Calculated properties

Pb2SeTe [Pmc21], (110) surface, 6.3 Å film | PBE | calculated smallest direct gap: 1.030 eV [expt.: bulk PbSe0.5Te0.5 (alloy, Fm-3m): band gap = 0.3 eV (300 K, optical gap)]